* C16H10Br2F4N2 [P-1]: r²SCAN+rVV10 calculated min. direct gap 3.10 eV
* C11H10O3N2S [Cm, No. 8]: HSE06 calculated min. direct gap 5.21 eV, calculated electronic band gap E_g with SOC included 5.16 eV
* CaBi2OsO8 [P2/m, No. 10]: HSE06 calculated min. direct gap 0.36 eV, calculated electronic band gap E_g with SOC included 0.20 eV, calculated E_g^dir (with SOC) 0.33 eV
* CaSb2F8 [C2/m]: HSE06 calculated min. direct gap 5.98 eV, calculated electronic band gap E_g with SOC included 5.78 eV, calculated E_g^dir (with SOC) 5.94 eV
* Cs2KCdF5 [Immm, No. 71]: HSE06 calculated min. direct gap 6.31 eV, calculated electronic band gap E_g with SOC included 6.08 eV
* Na4NiF6 [R-3c, No. 167]: HSE06 calculated min. direct gap 6.52 eV
* Gd3MgAlS7 [P63]: HSE06 calculated min. direct gap 3.82 eV
* RbH2Cl3 [C2/c, No. 15]: HSE06 calculated min. direct gap 6.79 eV, calculated electronic band gap E_g with SOC included 6.78 eV
* Sr2Bi3V3O14 [P-1, No. 2]: HSE06 calculated min. direct gap 4.27 eV, calculated electronic band gap E_g with SOC included 3.97 eV, calculated E_g^dir (with SOC) 4.06 eV
* Ca6Pb2NCl [Fm-3m, No. 225]: HSE06 calculated min. direct gap 0.49 eV, calculated electronic band gap E_g with SOC included 0.10 eV, calculated E_g^dir (with SOC) 0.10 eV
* C17H19MnO2 [P-1]: HSE06 calculated min. direct gap 4.09 eV, calculated electronic band gap E_g with SOC included 4.09 eV
* AlGeS [R-3m]: HSE06 calculated min. direct gap 1.08 eV, calculated electronic band gap E_g with SOC included 0.79 eV
* Ca2CuCoN2 [Pmmm]: HSE06 calculated min. direct gap 1.26 eV
* SrAgW2O8 [P-1, No. 2]: HSE06 calculated min. direct gap 1.89 eV, calculated electronic band gap E_g with SOC included 1.64 eV
* Ba3Mg2Bi4 [C2/m]: HSE06 calculated min. direct gap 0.21 eV
* Ba2BeSb2 [Ibam, No. 72]: HSE06 calculated min. direct gap 1.01 eV, calculated electronic band gap E_g with SOC included 0.70 eV, calculated E_g^dir (with SOC) 0.86 eV
* RaLaCrTiO6 [F-43m, No. 216]: HSE06 calculated min. direct gap 3.53 eV, calculated electronic band gap E_g with SOC included 3.38 eV
* RaCdOSe [P6_3mc, No. 186]: HSE06 calculated min. direct gap 2.44 eV, calculated electronic band gap E_g with SOC included 2.30 eV, calculated E_g^dir (with SOC) 2.30 eV
* LiSrTa2O6(OH) [Ama2]: r²SCAN calculated min. direct gap 2.93 eV, calculated electronic band gap E_g with SOC included 2.91 eV
* LiNiO2 [C2/m, No. 12]: HSE06 calculated min. direct gap 2.60 eV; vs lab value: LiNiO2 (R-3m): band gap 0.4 eV (powder)
* Tl2NiBr5 [I4mm, No. 107]: HSE06 calculated min. direct gap 0.49 eV, calculated electronic band gap E_g with SOC included 0.45 eV
* SrTa4O11 [P6_322, No. 182]: GW (G₀W₀@r²SCAN) calculated min. direct gap 5.54 eV, VBM quasiparticle weight Z 0.77, quasiparticle residue at the bottom of the conduction band 0.80, calculated electronic band gap E_g with SOC included 5.21 eV, calculated E_g^dir (with SOC) 5.42 eV
* La3PuO7 [Cmcm, No. 63]: HSE06 calculated min. direct gap 3.05 eV
* K2CaCeF8 [I-4m2]: HSE06 calculated min. direct gap 4.69 eV, calculated electronic band gap E_g with SOC included 4.52 eV, calculated E_g^dir (with SOC) 4.54 eV